Calculated properties

Task: estimate the DFT (r2SCAN) result for MgCrO3 (Pm-3m) (on the lattice of MgVO3).
Answer: net magnetic moment μ 0.40 μB per atom

Q: What does BLYP give for a two-dimensional structure of VOBr (both in-plane lattice constants changed by -0.75%)?
A: The net magnetic moment μ is 0.67 μB per atom.

Q: What does DFT (PBEsol) give for Fe₅CoTe₆ (P3̄m1)?
A: The net magnetic moment μ is 0.85 μB per atom.

Q: What does DFT (PBEsol) give for Sr₂RuNbO₆ (I4/m) (-1.5% biaxial strain parallel to (001))?
A: The net magnetic moment μ is 0.10 μB per atom.

Q: What does DFT (PBE) give for BaMnSb₂ (I4/mmm) (+5.4% shear, axes [110] and [001]) (remark: not the ground state)?
A: The net magnetic moment μ is 1.01 μB per atom.

Task: estimate the DFT (PBE) result for Fe7W (Im-3m).
Answer: net magnetic moment μ 1.71 μB per atom

Q: What does DFT (PBE) give for FeNiGe (P63/mmc) (remark: not the ground state)?
A: The net magnetic moment μ is 0.71 μB per atom.

Task: estimate the DFT (PBEsol) result for Ca2TiVO6 (P4/mmm) (at 3 GPa) (remark: doubtful).
Answer: net magnetic moment μ 0.05 μB per atom

Task: estimate the hybrid DFT (HSE06) result for MnSbS3 (R-3).
Answer: net magnetic moment μ 0.00 μB per atom

Experimentally, Ni0.75Pd0.25 (alloy, Fm-3m) at ambient pressure has a saturation moment per atom of 0.59 μB.
Q: What does SCAN give for PdNi₃ (Fm3̄m) (pressure: 12 GPa)?
A: The net magnetic moment μ is 0.58 μB per atom.

Task: estimate the DFT (LDA) result for Mn₆AgZnN₂ (P4/mmm) (under uniaxial strain of +1% in the [110] direction).
Answer: net magnetic moment μ 0.87 μB per atom

Q: What does rev-vdW-DF2 give for CrMnP2S6 (C2) (+1.5% biaxial strain in the (001) plane, other dimensions held)?
A: The net magnetic moment μ is 0.70 μB per atom.

Task: estimate the DFT (r2SCAN) result for NaCoPbO₄ (Cmcm).
Answer: net magnetic moment μ 0.00 μB per atom

Task: estimate the DFT (PBE) result for V4Co6BGe6 (P-31m).
Answer: net magnetic moment μ 0.17 μB per atom

Experiment gives Fe3O4 (spinel, Fd-3m) a saturation moment per atom of 0.583 μB (natural magnetite).
Task: estimate the AM05 result for Fe₃O₄ (F4̄3m).
Answer: net magnetic moment μ 1.20 μB per atom

Q: What does hybrid DFT (HSE06) give for Sr2TiMoO6 (I4/m) (+2% biaxial strain in the (110) plane)?
A: The net magnetic moment μ is 0.20 μB per atom.

In the lab, ZnCr2Se4 (Fd-3m) shows a saturation moment per atom of 0.8571 μB (spinel, 2 K, magnetisation).
Task: estimate the DFT (LDA) result for ZnCr₂Se₄ (Fd3̄m).
Answer: net magnetic moment μ 0.85 μB per atom

Q: What does DFT (PBEsol) give for Sr₂FeMnO₆ (Fm3̄m)?
A: The net magnetic moment μ is 0.68 μB per atom.

Task: estimate the DFT (r2SCAN) result for Hf₃ReS₄Se₄ (P3m1) (pressure: 4 GPa).
Answer: net magnetic moment μ 0.00 μB per atom

Q: What does DFT (r2SCAN) give for a two-dimensional structure of VPt₂Te₆?
A: The net magnetic moment μ is 0.20 μB per atom.

Q: What does DFT (r2SCAN) give for Mn2IrCoGe2 (P-6m2) (+2% biaxial strain in the (0001) plane)?
A: The net magnetic moment μ is 1.44 μB per atom.

As measured, unstrained CoPd (phase not stated) has a saturation moment per atom of 1.16 μB.
Q: What does WC give for CoPd (P6̄m2) (using the CoAg cell parameters)?
A: The net magnetic moment μ is 1.10 μB per atom.

Task: estimate the WC result for Fe4AsP (P21/m) (spins ferromagnetic).
Answer: net magnetic moment μ 1.01 μB per atom

Q: What does DFT (PBE) give for IrCo₂ (Immm) (+4.5% biaxial strain parallel to (010))?
A: The net magnetic moment μ is 0.00 μB per atom.

Task: estimate the hybrid DFT (HSE06) result for TiTaO₄ (P4̄m2).
Answer: net magnetic moment μ 0.17 μB per atom

Q: What does rSCAN give for MnNiP₂S₆ (C2)?
A: The net magnetic moment μ is 0.30 μB per atom.

In the lab, Ni0.5Mn0.5Al (alloy, Pm-3m) shows a saturation moment per atom of 0.385 μB (4 K, vibrating sample magnetometry).
Q: What does DFT (LDA) give for Al₂MnNi (P4/mmm)?
A: The net magnetic moment μ is 0.52 μB per atom.

In experiments on Ni (Fm-3m), the saturation moment per atom is 0.61 μB (fcc, 0 K).
Q: What does PBE+SOC give for Ni (Fm-3m)?
A: The net magnetic moment μ is 0.59 μB per atom.

Q: What does DFT (PBE) give for TaVO4 (Cmmm) (+0.8% biaxial strain in the (001) plane)?
A: The net magnetic moment μ is 0.33 μB per atom.

Task: estimate the DFT (PBE) result for TiCo (P4/mmm) (pressure: 9 GPa).
Answer: net magnetic moment μ 0.36 μB per atom

Q: What does DFT (r2SCAN) give for AgIr₃Ni₂ (P3m1) (using the RuIr₃Ni₂ cell parameters)?
A: The net magnetic moment μ is 0.31 μB per atom.

Q: What does DFT (PBE) give for TiMoAl4 (F222)?
A: The net magnetic moment μ is 0.16 μB per atom.